DFT results

compound	space group	functional	bulk elastic modulus [GPa]	experimental value
PbCdS2	Fd-3m	r2SCAN+rVV10	72	-
CaCo2Te3O8Cl2	P21/c	r2SCAN+U+rVV10	42	-
bismuth(III) arsenate	C2/c	r2SCAN+rVV10	151	-
BaNb2O5	Cmmm	DFT-r2SCAN	200	-
Rh2InPb3	Fmm2	DFT-r2SCAN	93	-
TiPt5Hg2	I4/mmm	DFT-r2SCAN	167	-
Sr3SnO	R-3m	r2SCAN+rVV10	45	-
Re5Al8	I4/mmm	DFT-r2SCAN	199	-
SrIrO3	Pnma	DFT-r2SCAN	82	bulk modulus 187.1 GPa
LiZr2TaN4	P4/mmm	DFT-r2SCAN	267	-
Y3Sc3Ni2	Pmc21	DFT-r2SCAN	58	-
LuHfTaN4	P21	DFT-r2SCAN	212	-
MgGa3GeP5	I-42d	DFT-r2SCAN	81	-
PtTe	P42/mmc	r2SCAN+rVV10	99	-
Sr3La5Mn4Ta4O24	P1	DFT-r2SCAN	152	-
Ca4Cu3Ga	Pmc21	DFT-r2SCAN	39	-
Ca4Fe14O25	R32	r2SCAN+U	160	-
CoCu6Ga8	Pm-3m	DFT-r2SCAN	119	-
Ru2ZnSi	Fm-3m	DFT-r2SCAN	251	-
zinc(II) selenide	Pnnm	r2SCAN+rVV10	66	ZnSe (F-43m): bulk modulus 62.4 GPa
L12 TaCo3	-	DFT-r2SCAN	251	-
Rb2Co3Ga13	Amm2	r2SCAN+rVV10	59	-
CaNdAlTiO6	Pc	DFT-r2SCAN	199	-
Ru4GaAl4Ge	Amm2	DFT-r2SCAN	197	-
Sc2Zr3WN6	C2/m	DFT-r2SCAN	257	-
NaSr4Cu2Si2Cl3	R-3m	r2SCAN+rVV10	38	-
La2Ru2Ga3	P-1	DFT-r2SCAN	97	-
Ni2SnTe2Se	P21	DFT-r2SCAN	87	-
SrTe2O7	P2/c	DFT-r2SCAN	58	-
Ca8Au3Si12	Amm2	DFT-r2SCAN	68	-
In7As5Te3	Cc	r2SCAN+rVV10	44	-
BaCuGeO	P4/nmm	r2SCAN+rVV10	86	-